1. Cd3ZnS2TeSe [Pm], 1 + 1 superlattice: PET-MAD-S 1.6 (machine-learned potential) bulk modulus 53 GPa
2. HfSTe, two-dimensional crystal, bilayer, 180° twist, Te on top of Te: MS2 DOS within ~0.2 eV of EF 0.206 states/eV per atom
3. SbGaSe2S, sheet, two layers, turned 180°, Se over S: HSEsol (remark: doubtful) ionization potential (IP) 5.6 eV
4. GeBiSbTe4, sheet, two layers, turned 180°, Te over Te: LDA (remark: doubtful) work function 5.4 eV
5. Hf2N [P42/mnm, No. 136]: PBE formation energy -1.3 eV/atom
6. CaCl2, sheet, two layers, turned 180°, Cl over Cl: HSE06@PBE theoretical band gap Eg 7.3 eV
7. hexagonal FeTe [P63/mmc, No. 194]: PBEsol cell volume per atom 17 A^3/atom; vs measured: volume 17.67 Å³/atom (diffraction)
8. GeSiW [Cmmm, No. 65]: r²SCAN DOS within ~0.4 eV of EF 0.159 states/eV per atom
9. MgGeAsP [P-4], 2 + 2 superlattice: r²SCAN formation energy -0.4 eV/atom
10. BaO6SrTi2 [P4/mmm, No. 123], superlattice with 1/1 periodicity: HSE06 theoretical band gap Eg 3.3 eV; vs measured: Ba0.5Sr0.5TiO3 (alloy, Pm-3m): optical gap 3.2 eV (film, spin-coated at 8000 rpm on Si(100), annealed 850 C, reflectance Tauc plot)
11. MoSi2Ti [P-6m2, No. 187]: PET-OMAD-S (machine-learned potential) cell volume per atom 15 A^3/atom
12. GeHgSe2, two-dimensional crystal, bilayer, 180° twist, Se on top of Se: LDA (remark: doubtful: the smearing may have much effect on the result) electron affinity χ 5.6 eV